Simulation summary

triclinic ordered Cd₀.₅Hg₀.₂₅Mg₀.₂₅Te (P1, triclinic); HSE06; mean atomic volume: 34.9 Å^3/atom
orthorhombic Pt₃ZnPb₂ (Cmcm, orthorhombic); PBEsol; mean atomic volume: 19.7 Å^3/atom
tetragonal TiAu₄ (I4/m, tetragonal); PBEsol; mean atomic volume: 16.5 Å^3/atom
orthorhombic BaAu₃In₃ (Pmmn, orthorhombic); HISS; mean atomic volume: 24.2 Å^3/atom
WO3 (P4/nmm); r2SCAN; mean atomic volume: 14.0 Å^3/atom [expt.: volume 13.83 Å³/atom (diffraction)]
cubic LiTaIrAl (F-43m, cubic); PET-MAD-S 1.6 (machine-learned potential); mean atomic volume: 14.4 Å^3/atom
orthorhombic AlVO₄ (Cmcm, orthorhombic); r2SCAN; mean atomic volume: 10.8 Å^3/atom
monoclinic ordered Cs₂PdTe₁.₅Se₀.₅ (Pm, monoclinic); r²SCAN+D3(BJ); mean atomic volume: 36.1 Å^3/atom
NaRhS2 (P-3m1); PBEsol; mean atomic volume: 17.5 Å^3/atom
tetragonal SnZn₂Sb₂ (I4cm, tetragonal); r2SCAN; mean atomic volume: 25.5 Å^3/atom
YAgOSe (R-3m); SevenNet-l3i5 (machine-learned potential); mean atomic volume: 19.1 Å^3/atom
orthorhombic V₃C (Pnma, orthorhombic); r²SCAN+rVV10; mean atomic volume: 10.8 Å^3/atom